Computed values

Task: estimate the DFT-PBE result for defect chalcopyrite zinc thiogallate.
Answer: density 3.622 g/cm³, mean distance to the nearest neighbour 2.331 Å, lattice constant a 5.380 Å, lattice constant c 10.55 Å and mean distance from the Zn site to its 4 nearest neighbours 2.366 Å
Measurements on ZnGa2S4 (I-4) find a density of 3.8 g/cm³ (thiogallate) and a = 5.274, c = 10.44 Å (thiogallate).

Q: What does DFT-PBEsol give for CsRbTeI6 (space group F-43m) (+3% uniaxial strain along [001])?
A: The electron effective mass is 0.24 electron masses.

Task: estimate the PBE0@PBE result for Ge₅SiP₆ (space group Cm) (under uniaxial strain of +2.4% in the [100] direction, other dimensions fixed).
Answer: calculated smallest direct gap 1.577 eV

Task: estimate the DFT-PBE result for CaTiNP (space group R3m).
Answer: density of states within about 0.2 eV of the Fermi level 0.247 states/eV per atom and mean Fermi velocity 5.033 10⁵ m/s

Q: What does DFT-PBEsol give for Ni (nickel) (space group Fm-3m) (ferromagnetically ordered)?
A: The volume is 10.4 Å³ per atom.
In experiments on Ni (Fm-3m), the volume is 10.94 Å³/atom (293 K, diffraction).

Task: estimate the PBE+D3(BJ) result for Sb₂S₃ (antimony trisulfide) (space group Pnma) (+1.5% uniaxial deformation along [010]).
Answer: lowest optical phonon at the zone centre (negative if imaginary) 23.49 cm⁻¹

Q: What does mBJ give for Y₂OTe₂ (space group P-6m2) (+2% uniaxial deformation along [0001])?
A: The calculated band gap is 1.13 eV.

Task: estimate the DFT-PBE result for La₄Y₂O₉ (space group R3).
Answer: electron effective mass 1.15 electron masses

Task: estimate the revPBE result for Cs₃Bi₂ (space group C2/c) (-0.5% uniaxial deformation along [100]).
Answer: density of states within about 0.2 eV of the Fermi level 1.179 states/eV per atom

Q: What does DFT-PBE give for ordered Hf₀.₅Zr₀.₅N (space group P-3m1) (P-3m1-type order, 25% pairs of dissimilar atoms)?
A: The volume is 11.9 Å³ per atom.

Q: What does MACE-MPA-0 (machine-learned potential) give for Fe₆CoNi (space group P4/mmm)?
A: The bulk modulus is 196 GPa.

Q: What does DFT-PBE give for a sheet of NbSnS2Se2?
A: The density of states within about 0.2 eV of the Fermi level is 0.414 states/eV per atom.

Task: estimate the AM05 result for PtNiGeSi (space group Pm) (ε_biax = +2.4% in the (001) plane, all other strains zero).
Answer: density of states within about 0.2 eV of the Fermi level 0.367 states/eV per atom

Q: What does optB88-vdW give for YScAl2N4 (space group P2/m)?
A: The calculated smallest direct gap is 0.795 eV.

Q: What does DFT-r2SCAN give for K₂Se (potassium selenide) (space group Fm-3m) (keeping the K₂S lattice)?
A: The calculated smallest direct gap is 3.321 eV.

Task: estimate the DFT-PBEsol result for Cd2HgS3 (space group Imm2) (-2.25% biaxial strain in the (001) plane).
Answer: volume 24.6 Å³ per atom

Task: estimate the GW (G0W0@LDA) result for rhombohedral barium titanate (space group R3m) (under uniaxial strain of +2% in the [0001] direction, other dimensions fixed).
Answer: calculated smallest direct gap 5.033 eV
In the lab, unstrained BaTiO3 (P4mm) shows a smallest direct gap of 3.05 eV (298 K, optical absorption).

Q: What does r2SCAN+D4 give for ordered LaCl₁.₅I₁.₅ (space group Amm2) (+1.5% uniaxial deformation along [100])?
A: The mean electronic relative permittivity is 4.641.

Q: What does MS2 give for a 2D form of Ti₃SeS₅ (remark: doubtful: the gap is so narrow that the bands may be crossed or inverted)?
A: The calculated smallest direct gap is 0.565 eV.

Task: estimate the DFT-r2SCAN result for Zn3MoN4 (space group P21).
Answer: density 5.802 g/cm³, mean distance to the nearest neighbour 1.879 Å, lattice constant a 5.610 Å, lattice constant b 5.384 Å, lattice constant c 6.599 Å and β of the conventional cell 91.06 °

Task: estimate the DFT-r2SCAN result for W₃NbGeSi₇ (space group Cm).
Answer: density of states within about 0.4 eV of the Fermi level 0.208 states/eV per atom

Q: What does PET-MAD-S 1.6+D3(BJ) (machine-learned potential) give for ordered In₀.₂₅Ga₀.₇₅S (space group P3m1)?
A: The bulk modulus is 38 GPa.

Task: estimate the DFT-r2SCAN result for hexagonal lithium peroxide (space group P6₃/mmc) ((0001) in-plane biaxial strain of +0.75%).
Answer: electron effective mass 0.90 electron masses

Task: estimate the HSE06@PBE result for K₂GeAs₂ (space group Ibam).
Answer: calculated smallest direct gap 1.607 eV

Q: What does DFT-PBEsol give for D022-TiGa3 (space group I4/mmm) (-0.8% biaxial strain in the (100) plane) (remark: doubtful)?
A: The mean in-plane stress, positive in tension is -1.857 GPa.

Task: estimate the PBE+D3(BJ) result for GaAlO₃ (space group Cm) ((001) in-plane biaxial strain of -0.5%).
Answer: hole mass (harmonic mean over directions) 3.692 m_e

Task: estimate the PET-OMat-S (machine-learned potential) result for Pb₅SnSe₆ (space group P2/m) ((010) in-plane biaxial strain of +1.6%).
Answer: volume 30.3 Å³ per atom

Task: estimate the PBE0 result for SrTiO₃ (strontium titanate) (space group Amm2).
Answer: calculated band gap 4.13 eV
When SrTiO3 (Pm-3m) is measured, the band gap is 3.2 eV (298 K).

Task: estimate the DFT-r2SCAN result for HfNbO₄ (space group C2/m) (remark: doubtful: it includes the strain energy of another functional's geometry).
Answer: formation energy -3.21 eV per atom

Q: What does DFT (LDA) give for BaFCl (space group P4/nmm)?
A: The density is 4.842 g/cm³, the mean distance to the nearest neighbour is 2.781 Å, the lattice constant a is 4.310 Å, the lattice constant c is 7.081 Å and the mean distance from the Ba site to its 4 nearest neighbours is 2.605 Å.
Measurements on it find a density of 4.51 g/cm³ (tetragonal, 291 K) and a = 4.416, c = 7.248 Å (diffraction).

Q: What does DFT-HSE06 give for Sc8AlInN10 (space group P2/m) (+3% biaxial strain in the (001) plane) (remark: doubtful: the step to a band edge, which was taken from another method's bands, may not hold here)?
A: The calculated band gap is 1.24 eV.

Q: What does DFT-PBEsol give for BaTaTe₃ (space group P6₃/mmc) (pressure: 1.5 GPa)?
A: The change in volume is -3.053 %.